How well do first-principles methods describe C8H10N2 (P21/c)?

Volume
- calculated, rVV10: 8.562 Å³/atom
- calculated, CHGNet 0.3.0+D3(BJ) (machine-learned potential): 8.625 Å³/atom
- calculated, r2SCAN+D3(BJ): 8.589 Å³/atom
- calculated, HSE06+D3(BJ): 8.87 Å³/atom
- calculated, PET-MAD-S 1.6+D3(BJ) (machine-learned potential): 8.84 Å³/atom
- calculated, r2SCAN+rVV10: 8.336 Å³/atom
- lab: 9.35 Å³/atom (295 K, diffraction)